First-principles data

Within r2SCAN, the (010) facet of Ta₄W₃ in Cm (4.8-Å-thick slab) is found to have an electronic DOS in a window of about ±0.2 eV centered on the Fermi energy of 0.762 states/eV per atom.
Within EAM (force field), Ag₇Au₂Cu in Pm is found to have a bulk modulus K of 113 GPa.
Within SevenNet-0 (machine-learned potential), Zr₅NbFe₃Zn₃ in Cmm2 is found to have a bulk modulus K of 142 GPa.
Within PET-OMat-S (machine-learned potential), the B_{Al}× defect in AlBN₂ in R3m (52-atom supercell, referenced to the pure elements) is found to have a formation energy of 0.05 eV.
Within SCAN+rVV10, the (100) surface of CsRb4Br5 in Immm (9.8 Å film) is found to have a calculated smallest valence-to-conduction band gap at the same k-point of 4.345 eV.
Within HSE06, the Ga_{Zn} defect (4-fold site) in Ba₂Zn₃In₂ in C2/m (1/12 substitution) is found to have an electronic DOS in a window of about ±0.4 eV centered on the Fermi energy of 0.566 states/eV per atom.
The As_{Se} defect (site 1 of 7) in Pt₄Se₇Te in P3m1 (1/21 substitution) was studied in HSE06+D3(BJ), where its electronic DOS in a window of about ±0.4 eV centered on the Fermi energy equals 0.136 states/eV per atom.
Within HSE06, the (001) facet of AuSnSb in P2₁3 (6.6-Å-thick slab) is found to have a calculated energy gap of 0.00 eV.
Within HSE06, the Si_{Ti} defect in rhombohedral BaTiO₃ in R3m (25% Si-doped) is found to have a calculated max. energy gap near EF of 4.606 eV and a calculated highest occupied to lowest unoccupied eigenvalue gap of 4.606 eV. When undoped BaTiO3 (P4mm) is measured, the band gap is 3.1 eV (bulk).
Within HSE06, the (101) facet of CdS in P4₂/mnm (10.7-Å-thick slab) is found to have a calculated smallest valence-to-conduction band gap at the same k-point of 2.603 eV. Experiment gives bulk CdS (P63mc) a band gap of 2.42 eV.
The Al_{Sb}× defect (site 1 of 2) in Al₂PSb in R3m (72-atom supercell, referenced to the pure elements) was studied in LDA (remark: doubtful: it includes the strain energy of another functional's geometry), where its formation energy equals 2.02 eV.
The Sb_{Se} defect (site 2 of 3) in PdNb₂Se₆ in C2/m (1/30 substitution) was studied in rVV10, where its substitution energy E_sub equals 1.43 eV.
Within PBEsol, Al₅AsTeSe₃ in Imm2 is found to have an average nearest-neighbor distance around Te (CN = 6) of 2.813 Å.
Within r2SCAN+D3(BJ), ScInS₃ in Cmc2₁ is found to have a hole conductivity effective mass (directional harmonic mean) of 0.633 m_0.
Within PET-OMat-S (machine-learned potential), TiMnFePt in F4̄3m is found to have a volume of 14.0 A^3/atom.
The Hᵢ× defect in CsLaPbF₆ in P3 (27 atoms/cell) was studied in PBEsol, where its M_tot per cell equals 1 Bohr magnetons and its largest local spin magnetic moment μ_spin equals 0.115 Bohr magnetons.
A neutral Zn-on-Al antisite (site 2 of 4) in Sr2Zn3Al5 in P-4m2 (30-atom cell) was studied in r2SCAN, where its mean outward relaxation of the nearest neighbours around the defect equals -0.052 Å and its displacement d_max of the most displaced host atom equals 0.052 Å.
Within LDA, Ta substituting for W in WAl5 in P6322 (1 in 6) is found to have an electronic DOS in a window of about ±0.4 eV centered on the Fermi energy of 0.189 states/eV per atom.
Within HSE06, the (101) facet of MgIn₂Se₄ in I4̄2m (15.5-Å-thick slab) is found to have an electron affinity χ of 4.64 eV.
The (110) facet of Ti₈C₃N₂ in C2/m (5.1-Å-thick slab) was studied in HSE06 (remark: doubtful: it includes the strain energy of another functional's geometry), where its E_surf equals 2.55 J m⁻².
Within r2SCAN, the Vac_{Li}× defect (site 2 of 3) in Li₂US₃ in C2/m (36 atoms/cell) is found to have a M_tot per cell of 11 Bohr magnetons and a largest local spin magnetic moment μ_spin of 2.012 Bohr magnetons.
Within r2SCAN, CoPdNi₁₄ in Amm2 is found to have an electronic DOS in a window of about ±0.4 eV centered on the Fermi energy of 1.157 states/eV per atom, a spin polarisation near the Fermi level of -74.58 % and a largest local spin magnetic moment μ_spin of 2.047 Bohr magnetons.
B substituting for Zn in wurtzite ZnSe in P63mc (1 in 18) was studied in r2SCAN, where its cell parameter a equals 3.988 Å, its c-axis lattice parameter equals 6.504 Å, its mean dopant–neighbour distance over the 4 closest atoms equals 2.162 Å and its volumetric strain based on volume per atom equals -1.561 %.
The Vac_{Y}× defect in YZrN₂ in P4/mmm (32 atoms/cell) was studied in HSEsol, where its electronic DOS in a window of about ±0.4 eV centered on the Fermi energy equals 0.149 states/eV per atom.